EAM (force field) run on D022 TaAl₃, at 6 GPa finished: volume = 16.0 Å³/atom; vs measured: TaAl3 (I4/mmm) at ambient pressure: volume 15.75 Å³/atom (293 K, diffraction)
MACE-MPA-0 (machine-learned potential) run on tetragonal CuRhAl₂ (space group P4/mmm) finished: volume = 13.3 Å³/atom
PBEsol run on beta-PdCu, +1.5% biaxial strain in the (110) plane finished: phonon-limited resistivity at 300 K = 4.8 μΩ cm; vs measured: unstrained PdCu (Pm-3m): resistivity 5.48 μΩ cm (polycrystal, 295 K, resistometry)
revPBE run on tetragonal WMoC (space group I4₁md) (remark: doubtful: it includes the strain energy of another functional's geometry) finished: formation energy = -0.05 eV/atom
PBEsol run on BeZnSeTe (space group P3m1), -0.75% biaxial strain in the (0001) plane finished: lowest optical phonon at the zone centre (negative if imaginary) = 57.59 cm⁻¹, mean lattice thermal conductivity at 300 K = 22.11 W/(m K), lattice thermal conductivity across the c axis at 300 K = 23.97 W/(m K), lattice thermal conductivity along the c axis at 300 K = 18.40 W/(m K), mean lattice thermal conductivity at 300 K with a single isotope of each element = 24.43 W/(m K)
PBEsol run on tetragonal BaAlGe (space group I4₁md) finished: density of states within about 0.2 eV of the Fermi level = 0.666 states/eV per atom, shear modulus (Hill average) = 32.80 GPa, Young's modulus (Hill average) = 79.54 GPa, elastic constant C11 = 69.31 GPa, elastic constant C12 = 32.74 GPa, elastic constant C13 = 25.69 GPa
PET-OMAD-S (machine-learned potential) run on trigonal Hf₂N₂S (space group P3̄m1), at 12 GPa finished: mean lattice thermal conductivity at 300 K = 25.38 W/(m K), lattice thermal conductivity across the c axis at 300 K = 30.85 W/(m K), lattice thermal conductivity along the c axis at 300 K = 14.44 W/(m K), mean lattice thermal conductivity at 300 K with a single isotope of each element = 25.93 W/(m K)
LDA run on tetragonal ordered BaTe₀.₅Se₀.₅ (space group P4/mmm) finished: calculated band gap = 1.43 eV
MACE-MPA-0 (machine-learned potential) run on tetragonal Ta₃Ru₂Ga (space group P4/mmm) (remark: without LO-TO splitting) finished: highest zone-center phonon frequency = 178 cm-1
PET-OMat-S (machine-learned potential) run on zinc-blende ZnSe (space group F-43m) finished: mean lattice thermal conductivity at 300 K = 15.65 W/(m K), mean lattice thermal conductivity at 300 K with a single isotope of each element = 16.47 W/(m K); vs measured: thermal conductivity 18 W/(m K) (polycrystal, CVD)
PBEsol run on Ni3Si (space group Pm-3m), at 3 GPa finished: volume = 10.2 Å³/atom
revPBE run on nickeline (NiAs) (space group P63/mmc), -1% biaxial strain in the (0001) plane (remark: doubtful) finished: mean Fermi velocity = 5.263 10⁵ m/s
HSE06@PBE run on tetragonal ordered Mg₀.₂₅Zn₀.₇₅Se (space group I4̄2m) finished: calculated smallest direct gap = 2.619 eV
r2SCAN run on cubic CdO (space group Fm3̄m), +2.4% uniaxial strain along [111], other dimensions held finished: energy relative to the unstrained cell = 5.026 meV/atom, uniaxial stress, positive in tension = 5.093 GPa, density of states within about 0.2 eV of the Fermi level = 0.014 states/eV per atom
LDA run on ScAlN2 (space group P-4m2), +1% biaxial strain in the (001) plane finished: volume = 12.1 Å³/atom
PW91 run on cubic Ca₃Ag (space group Pm3̄m) finished: calculated band gap = 0.00 eV